First-principles data

rhombohedral AlAuSiO₄ (R3c) by r2SCAN (remark: without LO-TO splitting) => highest Γ-point phonon frequency 1120 cm-1
chalcopyrite BeGeP₂ by r2SCAN (remark: without LO-TO splitting) => highest Γ-point phonon frequency 599 cm-1
triclinic V₂AgO₆ (P-1) by r2SCAN (remark: without LO-TO splitting) => highest Γ-point phonon frequency 884 cm-1
Sc2Ge2O7 (Fd-3m) by r²SCAN0 (remark: without LO-TO splitting) => highest Γ-point phonon frequency 883 cm-1
schafarzikite-type ZnSb₂O₄ by HSE06 (remark: without LO-TO splitting) => highest Γ-point phonon frequency 756 cm-1; vs measured: highest zone-centre phonon = 676 cm⁻¹ (micro-Raman)
Hf₂Y₂O₇ pyrochlore by r²SCAN0 (remark: without LO-TO splitting) => highest Γ-point phonon frequency 824 cm-1
tetragonal InScS₃ (I4₁/amd) by r²SCAN+rVV10 (remark: without LO-TO splitting) => highest Γ-point phonon frequency 383 cm-1
tetragonal Zn₃HgTe₄ (I-42m) by r²SCAN+rVV10 (remark: without LO-TO splitting) => highest Γ-point phonon frequency 191 cm-1
half-Heusler ZnLiP by HSEsol (remark: without LO-TO splitting) => highest Γ-point phonon frequency 380 cm-1; vs measured: highest zone-centre phonon = 363 cm⁻¹ (Raman scattering)
orthorhombic Li₂SiO₃ (Cmc2₁) by PBE0 (remark: without LO-TO splitting) => highest Γ-point phonon frequency 1039 cm-1
triclinic Mo₂CrLiO₈ (P-1) by r²SCAN+U (remark: without LO-TO splitting) => highest Γ-point phonon frequency 993 cm-1
cubic MnZn₃Se₄ (P-43m) by r²SCAN+rVV10 (remark: without LO-TO splitting) => highest Γ-point phonon frequency 232 cm-1
Ruddlesden-Popper ZrBa₂O₄ by r²SCANh (remark: without LO-TO splitting) => highest Γ-point phonon frequency 541 cm-1
monoclinic FeLi₄Si₂O₇ (Cc) by r²SCAN+U (remark: without LO-TO splitting) => highest Γ-point phonon frequency 1011 cm-1
monoclinic TaTiLuO₆ (P2₁/c) by r²SCANh (remark: without LO-TO splitting) => highest Γ-point phonon frequency 878 cm-1
Ca3PbSe4 (Pmmm) by HSEsol (remark: without LO-TO splitting) => highest Γ-point phonon frequency 220 cm-1
orthorhombic Rh₂CaO₄ (Pnma) by r2SCAN (remark: without LO-TO splitting) => highest Γ-point phonon frequency 663 cm-1
monoclinic La₂O₆S (C2/c) by r²SCANh (remark: without LO-TO splitting) => highest Γ-point phonon frequency 1171 cm-1
orthorhombic TaTl₃O₄ (Imm2) by r2SCAN (remark: without LO-TO splitting) => highest Γ-point phonon frequency 846 cm-1
orthorhombic Ag₃PS₄ (Pmn2₁) by r2SCAN (remark: without LO-TO splitting) => highest Γ-point phonon frequency 535 cm-1
orthorhombic Bi₂₄O₄₁P₂ (P222) by r2SCAN (remark: without LO-TO splitting) => highest Γ-point phonon frequency 973 cm-1
chalcopyrite NaPN₂ (I-42d) by r²SCANh (remark: without LO-TO splitting) => highest Γ-point phonon frequency 1132 cm-1
Sm3GaO6 (Cmc21) by r2SCAN (remark: without LO-TO splitting) => highest Γ-point phonon frequency 661 cm-1
monoclinic W₃BaO₁₀ (P2₁/c) by r²SCANh (remark: without LO-TO splitting) => highest Γ-point phonon frequency 1032 cm-1
orthorhombic Ga₂NiO₄ (Imma) by r²SCAN+U (remark: without LO-TO splitting) => highest Γ-point phonon frequency 727 cm-1
Ba2Ni(OH)6 (P21/c) by r²SCAN+U (remark: without LO-TO splitting) => highest Γ-point phonon frequency 3732 cm-1
monoclinic V₃Mn₂O₈ (C2/m) by r²SCAN+U (remark: without LO-TO splitting) => highest Γ-point phonon frequency 690 cm-1
triclinic SnZr₃O₈ (P1) by r2SCAN (remark: without LO-TO splitting) => highest Γ-point phonon frequency 752 cm-1
rhombohedral ScYN₂ (R-3m) by r²SCANh (remark: without LO-TO splitting) => highest Γ-point phonon frequency 615 cm-1
orthorhombic K₄GeSe₄ (Pnma) by r²SCAN+rVV10 (remark: without LO-TO splitting) => highest Γ-point phonon frequency 279 cm-1
orthorhombic ZnMgO₂ (Pmc2₁) by HSE06 (remark: without LO-TO splitting) => highest Γ-point phonon frequency 564 cm-1
chalcopyrite MgSiAs₂ by r²SCANh (remark: without LO-TO splitting) => highest Γ-point phonon frequency 400 cm-1